DFT-PBE run on rhombohedral NaNiCrF₆ (No. 146) finished: E_f = -2.35 eV per atom
DFT-PBE run on hexagonal CsCoBr₃ (No. 194) finished: E_f = -0.94 eV per atom
hybrid DFT (HSE06) run on trigonal Pb₂CdF₆ (No. 164) finished: E_f = -2.35 eV per atom
DFT (r2SCAN) run on γ-gallium monoselenide finished: E_f = -0.69 eV per atom; vs experimental value: GaSe (P-6m2): formation enthalpy = -159 kJ/mol (298 K)
PBE0 run on rhombohedral caesium hexafluoroantimonate (CsSbF₆) (No. 148) finished: E_f = -2.69 eV per atom
vdW-DF3-opt2 run on triclinic AgAu₃O₄ (No. 2) finished: E_f = -0.19 eV per atom
DFT-PBE run on hexagonal thorium monotelluride (ThTe) (No. 187) finished: E_f = -1.05 eV per atom
DFT (r2SCAN) run on trigonal Eu(OH)₂ (No. 164) finished: E_f = -1.90 eV per atom
DFT (r2SCAN) run on orthorhombic Sc₃Pd₄Ge₄ (No. 71) finished: E_f = -0.86 eV per atom
DFT (r2SCAN) run on CsCl-type GdAl (Pm-3m) finished: E_f = -0.40 eV per atom
DFT (r2SCAN) run on tetragonal NpCoB₄ (No. 139) finished: E_f = -0.53 eV per atom
DFT (r2SCAN) run on Ni3V2S6 (P-31m) finished: E_f = -0.80 eV per atom